Calculated properties

* MoRuCu (space group I4mm): PET-MAD-S 1.6 (machine-learned potential) cell volume per atom 13.7 Å3/atom
* 8H-SiC (space group P63mc), at 5 GPa: PBEsol cell volume per atom 10.1 Å3/atom; vs experiment: SiC (8-layer polytype, P63mc) at ambient pressure: volume = 10.34 Å³/atom (diffraction)
* rubidium potassium sulfide RbKS5 (space group Cm, #8): r2SCAN+SOC cell volume per atom 31.1 Å3/atom
* intermetallic RhSn2 (space group I4/mcm, #140): MACE-MPA-0 (machine-learned potential) cell volume per atom 20.1 Å3/atom; vs experiment: volume = 19.25 Å³/atom (diffraction)
* Fr2PI3Br2 (space group Cm, #8): PBE0 cell volume per atom 48.5 Å3/atom
* lithium tantalum osmium germanide LiTaOsGe (space group F-43m, #216): SCAN cell volume per atom 13.9 Å3/atom
* RhZn (space group Pm-3m): SCAN cell volume per atom 13.1 Å3/atom
* barium silver bromide BaAgBr6 (space group R-3m, #166): r2SCAN cell volume per atom 31.7 Å3/atom
* Si3GeSn2 (space group P3m1, #156), biaxial ε∥ = -2.25%, (0001) plane: r2SCAN cell volume per atom 24.3 Å3/atom
* Rh2O3(II)-type Ga2O3: HSE06 cell volume per atom 9.4 Å3/atom; vs experiment: Ga2O3 (C2/m): volume = 10.44 Å³/atom (273 K, diffraction)
* Fe7Ga (space group I4/mmm), +3% biaxial strain in the (110) plane: r2SCAN cell volume per atom 12.1 Å3/atom
* Ga3AlP2As2 (space group Pmm2, #25), at p = 0.5 GPa: r2SCAN+D3(BJ) cell volume per atom 21.1 Å3/atom
* aluminum telluride AlTe (space group Fm-3m, #225): TM cell volume per atom 23.8 Å3/atom
* GeSi10C (space group P3m1), -1% biaxial strain in the (0001) plane: SOGGA cell volume per atom 18.2 Å3/atom
* intermetallic La2InAl (space group Fm-3m, #225): r2SCAN cell volume per atom 29.5 Å3/atom
* beta-NaN3, relaxed from R3m: WC cell volume per atom 14.6 Å3/atom
* SrLaNaSSe2 (space group Cmcm): r2SCAN+D3(BJ)-ATM cell volume per atom 27.1 Å3/atom
* calcium copper oxide CaCuO2 (space group Cmmm, #65): r2SCAN+rVV10 cell volume per atom 11.5 Å3/atom
* WZ InAs: rev-vdW-DF2 cell volume per atom 29.6 Å3/atom; vs experiment: InAs (F-43m): volume = 27.79 Å³/atom (diffraction)
* D019 Ti3Sn (space group P63/mmc): HSE06 cell volume per atom 17.6 Å3/atom
* intermetallic Ta7Pt (space group I4/mmm, #139), ε_[100] = -1.5%, uniaxial: PET-MAD-S 1.6 (machine-learned potential) cell volume per atom 17.5 Å3/atom
* AlPO4 (space group I-4, #82): PBEsol cell volume per atom 15.8 Å3/atom; vs experiment: AlPO4 (P3121): volume = 12.86 Å³/atom (diffraction)
* BaMgS2O8 (space group R-3, #148), biaxial ε∥ = +1.2%, (10-10) plane: r2SCAN cell volume per atom 12.9 Å3/atom
* Mg4SSe2Te (space group C2/m, #12): PBEsol cell volume per atom 20.9 Å3/atom
* YTiInAl (space group P4mm): LDA (remark: not the ground state) cell volume per atom 19.9 Å3/atom
* HgMg3S3Te (space group R3m): r2SCAN cell volume per atom 25.7 Å3/atom
* LaFeF6 (space group Fm-3m), +1.6% biaxial strain in the (110) plane: PBEsol cell volume per atom 19.5 Å3/atom
* CsCl-type KH (space group Pm-3m), -1.2% biaxial strain in the (001) plane: PET-OMat-S+D3(BJ) (machine-learned potential) cell volume per atom 18.0 Å3/atom; vs experiment: unstrained KH (Fm-3m): volume = 23.15 Å³/atom (diffraction)
* MoF5 (space group C2/c): LDA cell volume per atom 12.1 Å3/atom; vs experiment: MoF5 (C2/m): volume = 14.65 Å³/atom (diffraction)
* orthorhombic MgSiN2 (space group Pna2_1, #33), biaxial ε∥ = +0.75%, (100) plane: LDA cell volume per atom 10.5 Å3/atom
* intermetallic Cr4Al (space group C2/m, #12): r2SCAN-L cell volume per atom 11.7 Å3/atom
* scandium aluminum nitride Sc3AlN4 (space group C2/m, #12), biaxial ε∥ = +1.5%, (001) plane: PBEsol cell volume per atom 10.7 Å3/atom